Task: estimate the HSE12s result for Mg3PtAu2 in P4/mmm.
Answer: computed energy band gap 0.00 eV

Q: What does rev-vdW-DF2 give for a sheet of GeSb2SeTe3 in Pm (1 layer)?
A: The computed energy band gap is 0.30 eV.

Task: estimate the HSE12 result for Hf6MnZn5 in Immm.
Answer: computed energy band gap 0.00 eV

Task: estimate the HISS result for the (100) surface of SrPdMnGe2 in I-4m2 (6.4 Å film).
Answer: computed energy band gap 0.00 eV

Q: What does r2SCAN give for the (101) cuprous oxide surface in P43212 (10.5 Å thick film) (remark: doubtful: the cells may differ in a second way, such as a distortion that only some of them made, so their differences needn't come from the stated change)?
A: The computed energy band gap is 0.41 eV.
When bulk Cu2O (phase not stated) is measured, the band gap is 2.0 eV (direct, approximate value).

Q: What does r2SCAN give for Mg2Ge2PSb3 in C2?
A: The computed energy band gap is 0.90 eV.

Q: What does PBEsol+D3 give for the (010) SrMg2O3 surface in Immm (4.1 Å thick film)?
A: The computed energy band gap is 3.53 eV.

Task: estimate the HSE06 result for Sr3MnSnO7 in I4mm (remark: not the ground state; doubtful).
Answer: computed energy band gap 0.35 eV

Task: estimate the HSE06 result for the (11-20) Ti4SiC2Sb surface in P-6m2 (7.8 Å thick film).
Answer: computed energy band gap 0.00 eV

Q: What does r2SCAN give for a (0001) surface slab of Sc4Co2Au (slab thickness of about 14 Å, indexed in the ordered cell, Sc atoms nearest the surface replaced with Zr)?
A: The computed energy band gap is 0.00 eV.

Q: What does HSE06 give for the (11-20) surface of Na4AgCl5 in R-3m (7.9 Å film)?
A: The computed energy band gap is 4.33 eV.

Q: What does HSE06 give for the (100) lead metastannate surface in C2/m (12.5 Å thick film)?
A: The computed energy band gap is 3.16 eV.
When bulk PbSnO3 (Fd-3m) is measured, the band gap is 2.8 eV (powder, UV-vis diffuse reflectance).